Simulation summary

Compound & Space group & System & Functional & Remark & Result & measured \\
\hline
fcc Ti(111) & - & t$_{film}$ = 19.0 Å & DFT-PBE & - & calculated bandgap energy 0.0 eV & bulk Ti (hexagonal): band gap 0 eV (a metal, no gap) \\
AuBr & P42/ncm & - & r2SCAN+D3(BJ) & - & calculated E$_g$^dir 1.873 eV & - \\
TiSi(100) & Cmmm, #65 & t$_{film}$ = 10.8 Å & r2SCAN+rVV10 & - & work function 3.9 eV & - \\
AuCd & P$\bar{6}$m2, #187 & - & PET-MAD-S 1.6 (machine-learned potential) & doubtful: it relaxed to a cell whose proportions differ from the given one's by over 8% & volume 19 A^3/atom & AuCd (Pm-3m): volume 18.30 Å³/atom (diffraction) \\
SiSn(0001) & P$\bar{6}$m2, #187 & 20.9 Å thick hydrogen-passivated film & SCAN & - & electron affinity (EA) 4.0 eV & - \\
MoPtNi(100) & Imm2, #44 & t$_{film}$ = 5.4 Å & DFT (LDA) & - & average DOS within approximately ±0.2 eV of the Fermi level 0.777 states/eV per atom & - \\
SiGe & C2/m, #12 & - & DFT-PBEsol & - & calculated bandgap energy 0.5 eV & Si0.5Ge0.5 (alloy, amorphous): optical gap 1.45 eV (film, hydrogenated a-Si,Ge:H, about 50 at.% Ge, glow discharge, Tauc plot) \\
ZrSe$_3$ & P2$_1$/m, #11 & freestanding sheet, number of layers: 1 & PBE+D3(BJ) & - & ⟨d$_{NN}$⟩ 2.560 Å; thickness d from the bottommost to the topmost atom 6.207 Å; lattice parameter along the a axis 3.731 Å; lattice constant b 5.385 Å & - \\